Calculated properties

Q: What does DFT (PBEsol) give for In4AlP3As2 in R3m?
A: The a is 4.155 angstrom, the lattice parameter c is 50.95 angstrom, the ρ is 4.768 g/cm^3, the average nearest-neighbor distance is 2.511 angstrom and the shortest interatomic distance d_min is 2.360 angstrom.

Task: estimate the DFT (PBE) result for substitutional silicon on the calcium site in α-CaF2 (on 1 of 8 sublattice sites).
Answer: a 5.552 angstrom, ⟨dNN⟩ (dopant site, 8-fold coordination) 2.469 angstrom and lattice volume change on a per-atom basis 2.336 %

Task: estimate the DFT (PBE) result for CdRbF3 in No. 221.
Answer: a 4.503 angstrom, ρ 4.636 g/cm^3, average nearest-neighbor distance 2.438 angstrom and Rb–neighbour distance averaged over the 12 closest atoms 3.184 angstrom
In experiments on it, a = 4.398 Å and the density is 4.971 g/cm³ (perovskite (cubic), 298 K, X-ray).

Q: What does r2SCAN meta-GGA give for VTaO5 in No. 62?
A: The a is 11.91 angstrom, the cell parameter along the b axis is 5.560 angstrom and the lattice parameter c is 6.985 angstrom.
When it is measured, a = 11.86, b = 5.516, c = 6.928 Å (diffraction, on the paper's own axes).